compound  symmetry  method  V/N [Å³/atom]  measured
2H-carborundum  P6_3mc  DFT-r2SCAN  10  volume = 10.34 Å³/atom (diffraction)